{"compound": "CdAuTb", "space_group": "P-62m", "method": "r²SCAN", "V/N [Å^3/atom]": 22.6}
{"compound": "Y4Ni3Zn", "space_group": "Pm", "method": "r²SCAN", "V/N [Å^3/atom]": 20.8}
{"compound": "Bi16Sc15NbO48", "space_group": "P1", "method": "r²SCAN", "V/N [Å^3/atom]": 13.8}
{"compound": "hcp Sc", "space_group": "P63/mmc", "method": "r²SCAN", "V/N [Å^3/atom]": 25.0, "measured": "volume = 25.00 Å³/atom (diffraction)"}
{"compound": "BaBF5", "space_group": "Pmn21", "method": "r2SCAN+rVV10", "V/N [Å^3/atom]": 13.2}
{"compound": "Ag3Pd6Te", "space_group": "P21/m", "method": "GGA-PBEsol", "V/N [Å^3/atom]": 15.9}
{"compound": "(NH4)2PtCl6 (diammonium hexachloroplatinate)", "space_group": "Fm-3m", "method": "r2SCAN+rVV10", "V/N [Å^3/atom]": 13.5}
{"compound": "GaCuTeS", "space_group": "Cc", "method": "r²SCAN", "V/N [Å^3/atom]": 22.6}
{"compound": "Fe4Sc3Ge4", "space_group": "Immm", "method": "r²SCAN", "V/N [Å^3/atom]": 15.9}
{"compound": "PtZnNa2O4", "space_group": "P2/m", "method": "HSE06", "V/N [Å^3/atom]": 11.0}
{"compound": "Al15Mg2Ca2", "space_group": "R-3m", "method": "r²SCAN", "V/N [Å^3/atom]": 18.8}
{"compound": "Bi31RhO32Se16", "space_group": "P4mm", "method": "r²SCAN", "V/N [Å^3/atom]": 18.6}
{"compound": "TaHfB3", "space_group": "Cmcm", "method": "r2SCAN+rVV10", "V/N [Å^3/atom]": 10.4}
{"compound": "Al2Mg3Ge3O12", "space_group": "Ia-3d", "method": "r²SCAN", "V/N [Å^3/atom]": 10.1}
{"compound": "Zn23Y6", "space_group": "Fm-3m", "method": "r²SCAN", "V/N [Å^3/atom]": 17.1}
{"compound": "BaBS3", "space_group": "P21/c", "method": "r²SCAN", "V/N [Å^3/atom]": 28.1}
{"compound": "Ru4Mn2BaO11", "space_group": "P63mc", "method": "r²SCAN", "V/N [Å^3/atom]": 11.3}
{"compound": "ordered AgCuAl2Te3.75S0.25", "space_group": "P1", "method": "HSEsol", "V/N [Å^3/atom]": 27.6}
{"compound": "Y3AlO6", "space_group": "Cmc21", "method": "r2SCAN+rVV10", "V/N [Å^3/atom]": 12.9}
{"compound": "AlHfAu2", "space_group": "Fm-3m", "method": "r²SCAN", "V/N [Å^3/atom]": 17.8}
{"compound": "Ir2AsO6", "space_group": "C2/m", "method": "r2SCAN+rVV10", "V/N [Å^3/atom]": 10.0}
{"compound": "In2TeO6 (indium tellurate)", "space_group": "P321", "method": "r²SCAN", "V/N [Å^3/atom]": 12.4}
{"compound": "InNi2Pu2", "space_group": "P4/mbm", "method": "r²SCAN", "V/N [Å^3/atom]": 19.8}
{"compound": "Zn17La2", "space_group": "R-3m", "method": "r²SCAN", "V/N [Å^3/atom]": 16.3, "measured": "volume = 16.89 Å³/atom (diffraction)"}
{"compound": "TiLi2O2F", "space_group": "P-3m1", "method": "r²SCAN", "V/N [Å^3/atom]": 8.8}
{"compound": "Ta32PbBa7O88", "space_group": "P312", "method": "r²SCAN", "V/N [Å^3/atom]": 13.4}
{"compound": "Cu3MoSi8P12", "space_group": "P1", "method": "r²SCAN", "V/N [Å^3/atom]": 18.1}
{"compound": "Cu3KS2", "space_group": "C2/m", "method": "r²SCAN", "V/N [Å^3/atom]": 17.8, "measured": "volume = 18.23 Å³/atom (diffraction)"}
{"compound": "WTaO5", "space_group": "C2/c", "method": "r2SCAN+U", "V/N [Å^3/atom]": 12.2}
{"compound": "Mg2HfTa3N6", "space_group": "P63/mcm", "method": "r²SCAN", "V/N [Å^3/atom]": 10.5}
{"compound": "Ce4Ge2Bi", "space_group": "I-42d", "method": "r2SCAN+rVV10", "V/N [Å^3/atom]": 29.2}
{"compound": "Ra2SrOsO6", "space_group": "Fm-3m", "method": "r²SCAN", "V/N [Å^3/atom]": 16.2}